First-principles data

## In₂AlP₂Sb [Imm2], +2% [001] uniaxial strain
r2SCAN results
lattice constant a: 4.176 Å
length of lattice vector b: 4.222 Å
unit-cell parameter c: 18.33 Å
mass density: 4.525 g/cc
mean distance to the closest neighbouring atom: 2.541 Å
shortest Al–X distance (X in the first shell): 2.444 Å

## Fe3Co4PtPd4 [Pmm2]
PBEsol results
lattice constant a: 3.709 Å
length of lattice vector b: 3.713 Å
unit-cell parameter c: 10.97 Å
mass density: 11.25 g/cc
mean distance to the closest neighbouring atom: 2.583 Å
shortest Pd–X distance (X in the first shell): 2.544 Å

## CoCuSbAs [P3m1]
PBEsol results
lattice constant a: 3.816 Å
unit-cell parameter c: 5.074 Å
mass density: 8.283 g/cc
mean distance to the closest neighbouring atom: 2.440 Å

## hexagonal Y₂O₂S
PBE results
lattice constant a: 3.805 Å
unit-cell parameter c: 6.618 Å
mass density: 4.840 g/cc
mean distance to the closest neighbouring atom: 2.395 Å
shortest S–X distance (X in the first shell): 2.885 Å
first-shell S bond distance (max.): 2.885 Å
measured: a = 3.78, c = 6.563 Å (hexagonal La2O3 type), density = 4.9 g/cm³ (hexagonal)

## GeSi3C4 [P3m1]
PBEsol results
lattice constant a: 3.116 Å
unit-cell parameter c: 10.20 Å
mass density: 3.967 g/cc
mean distance to the closest neighbouring atom: 1.895 Å
shortest C–X distance (X in the first shell): 1.876 Å
first-shell C bond distance (max.): 1.990 Å

## Ca2Mn2SiO7 [P21]
PBE+U results
lattice constant a: 5.258 Å
length of lattice vector b: 7.225 Å
unit-cell parameter c: 8.230 Å
β angle of the conventional unit cell: 93.90 °

## Sr2NbSnO6 [P4/mmm]
PBEsol results
lattice constant a: 4.052 Å
unit-cell parameter c: 8.150 Å
mass density: 5.992 g/cc
mean distance to the closest neighbouring atom: 2.186 Å

## bismuth ruthenium iron oxide Bi₂RuFeO₆ [R3], -1.5% [0001] uniaxial strain
PBE results
lattice constant a: 5.683 Å
unit-cell parameter c: 13.63 Å
mass density: 8.769 g/cc
mean distance to the closest neighbouring atom: 2.089 Å
shortest Fe–X distance (X in the first shell): 1.985 Å
first-shell Fe bond distance (max.): 2.162 Å

## Co-Ru-Al compound CoRuAl₂ [P4/mmm], -1.5% [001] uniaxial strain
PBEsol results
lattice constant a: 2.927 Å
unit-cell parameter c: 5.706 Å
mass density: 7.268 g/cc
mean distance to the closest neighbouring atom: 2.502 Å
shortest Ru–X distance (X in the first shell): 2.538 Å
first-shell Ru bond distance (max.): 2.538 Å

## H4MgZnO4 [C2/m]
PBE+D3(BJ) results
lattice constant a: 10.69 Å
length of lattice vector b: 3.185 Å
unit-cell parameter c: 5.520 Å
mass density: 3.249 g/cc
mean distance to the closest neighbouring atom: 1.197 Å
β angle of the conventional unit cell: 120.9 °

## perovskite GdScO₃, (001)-plane biaxial strain: +2%
PBE results
lattice constant a: 5.899 Å
length of lattice vector b: 8.185 Å
unit-cell parameter c: 5.427 Å
mass density: 6.342 g/cc
mean distance to the closest neighbouring atom: 2.152 Å
shortest Gd–X distance (X in the first shell): 2.269 Å
measured: GdScO3 (orthorhombic perovskite, Pnma): a = 5.745, b = 7.931, c = 5.481 Å (Pnma setting, powder X-ray diffraction, on the paper's own axes); unstrained GdScO3 (perovskite, Pnma): density = 6.638 g/cm³ (from unit-cell volume)

## Ni-Ag-Cu-Sn compound Ni₄AgCuSn₂ [R-3m]
PBE results
lattice constant a: 4.302 Å
unit-cell parameter c: 21.20 Å
mass density: 9.433 g/cc
mean distance to the closest neighbouring atom: 2.573 Å
shortest Sn–X distance (X in the first shell): 2.576 Å
first-shell Sn bond distance (max.): 3.052 Å

## ZrV₂SSe₅ [P3m1], (0001)-plane biaxial strain: -2.4%
PBE+D3(BJ) results
lattice constant a: 3.390 Å
unit-cell parameter c: 17.72 Å
mass density: 5.839 g/cc
mean distance to the closest neighbouring atom: 2.511 Å
shortest Se–X distance (X in the first shell): 2.491 Å
first-shell Se bond distance (max.): 2.648 Å

## Ag-In-Sn compound Ag₂InSn [P4/mmm], (001)-plane biaxial strain: +1%
PBEsol results
lattice constant a: 4.426 Å
unit-cell parameter c: 4.201 Å
mass density: 9.062 g/cc
mean distance to the closest neighbouring atom: 3.051 Å
shortest Ag–X distance (X in the first shell): 3.051 Å
first-shell Ag bond distance (max.): 3.130 Å

## Li-Pd-Al compound LiPdAl₂ [Fm-3m]
PBEsol results
lattice constant a: 6.048 Å
mass density: 5.024 g/cc
mean distance to the closest neighbouring atom: 2.619 Å
measured: a = 6.046 Å (diffraction)

## GeSi₁₃ [R3m], -3% [1-100] uniaxial strain
PBE results
lattice constant a: 3.801 Å
unit-cell parameter c: 66.79 Å
mass density: 2.561 g/cc
mean distance to the closest neighbouring atom: 2.343 Å
shortest Ge–X distance (X in the first shell): 2.362 Å
first-shell Ge bond distance (max.): 2.420 Å

## lead tin zinc telluride PbSnZnTe₃ [P3m1]
rev-vdW-DF2 results
lattice constant a: 4.373 Å
unit-cell parameter c: 10.96 Å
mass density: 7.084 g/cc
mean distance to the closest neighbouring atom: 3.008 Å

## SrCo2P2 [I4/mmm]
PBEsol results
lattice constant a: 3.719 Å
unit-cell parameter c: 11.45 Å
mass density: 5.609 g/cc
mean distance to the closest neighbouring atom: 2.377 Å
shortest Co–X distance (X in the first shell): 2.187 Å
first-shell Co bond distance (max.): 2.187 Å
measured: a = 3.794, c = 11.61 Å (ThCr2Si2 type)

## CaCoNiAs2 [I-4m2], +1% biaxial strain in the (110) plane
PBEsol results
lattice constant a: 3.984 Å
unit-cell parameter c: 10.12 Å
mass density: 6.363 g/cc
mean distance to the closest neighbouring atom: 2.475 Å
shortest Ni–X distance (X in the first shell): 2.322 Å
first-shell Ni bond distance (max.): 2.322 Å

## cesium sodium lanthanum chloride Cs₂NaLaCl₆ [P4/mmm], P = 6 GPa
r2SCAN results
lattice constant a: 7.268 Å
unit-cell parameter c: 5.313 Å
mass density: 3.788 g/cc
mean distance to the closest neighbouring atom: 2.771 Å
shortest Cs–X distance (X in the first shell): 3.634 Å
first-shell Cs bond distance (max.): 3.697 Å
measured: Cs2NaLaCl6 (elpasolite, Fm-3m): density = 3.26 g/cm³ (single crystal, Ce-doped)

## Ba-Ir-Ag-In compound BaIrAgIn₂ [I4mm], -1% [110] uniaxial strain
r2SCAN results
lattice constant a: 4.601 Å
unit-cell parameter c: 11.95 Å
mass density: 8.753 g/cc
mean distance to the closest neighbouring atom: 2.863 Å
shortest Ba–X distance (X in the first shell): 3.475 Å
first-shell Ba bond distance (max.): 3.866 Å

## Ta-Zn compound TaZn₂ [Cmmm], +0.8% [001] uniaxial strain
PBEsol results
lattice constant a: 3.734 Å
length of lattice vector b: 12.10 Å
unit-cell parameter c: 3.999 Å
mass density: 11.46 g/cc
mean distance to the closest neighbouring atom: 2.721 Å
shortest Ta–X distance (X in the first shell): 2.727 Å

## cadmium indium oxide CdIn₂O₄ [Imma], (001)-plane biaxial strain: -0.75%
PBEsol results
lattice constant a: 6.329 Å
length of lattice vector b: 6.527 Å
unit-cell parameter c: 9.329 Å
mass density: 6.999 g/cc
mean distance to the closest neighbouring atom: 2.119 Å
shortest Cd–X distance (X in the first shell): 2.266 Å
measured: unstrained CdIn2O4 (spinel, Fd-3m): density = 6.92 g/cm³ (powder)

## SnGe3 [R3m], +1% uniaxial strain along [0001]
PBEsol results
lattice constant a: 4.166 Å
unit-cell parameter c: 20.70 Å
mass density: 5.390 g/cc
mean distance to the closest neighbouring atom: 2.518 Å
shortest Sn–X distance (X in the first shell): 2.599 Å
first-shell Sn bond distance (max.): 2.661 Å